DFT results

r2SCAN predicts that Y2AlSi3 [Imm2, #44] has an EPC constant λ of 0.496 and an electron mean free path at 300 K of 6.604 nm.
r2SCAN gives LiCu2Rh3S6 [R-3, #148] a mean atomic volume of 15.2 Å³ per atom.
PET-MAD-S 1.6+D3(BJ) (machine-learned potential) gives PbHg2ZnTe3S [Pmm2, #25] a Γ-point frequency of the computational cell's topmost phonon branch of 227.6 1/cm and a mixing energy relative to PbHg2ZnTe4 and PbHg2ZnS4 in the Pmm2 structure of 18.88 meV atom⁻¹.
PBEsol gives VMoIrRh [Pmmm, #47] a DOS near EF (about ±0.2 eV) of 0.858 states/eV per atom, a Fermi velocity averaged over the Fermi surface of 5.042 10⁵ m/s, a G_VRH of 148.6 GPa, a Young's modulus E in the Hill approximation of 382.3 GPa, a directionally averaged bare plasma frequency of 7.232 eV and a ρ × λ (directional average) of 5.888 10⁻¹⁶ Ω m².
r2SCAN predicts that W3Mo5 [P-4m2, #115] has a mean atomic volume of 15.7 Å³ per atom.
SevenNet-0 (machine-learned potential) predicts that GdOH [P4/nmm, #129] has a ΔHf of -2.21 eV per atom.
In the lab, TlI (Pm-3m) shows a volume of 36.99 Å³/atom (diffraction). HSE06 predicts that thallium monoiodide [Fm-3m, #225] has a mean atomic volume of 44.8 Å³ per atom.
HSE06 gives ZnAl4As4S [R3m, #160] ((0001) biaxial strain, ε = +1.6%) a theoretical Eg of 2.23 eV.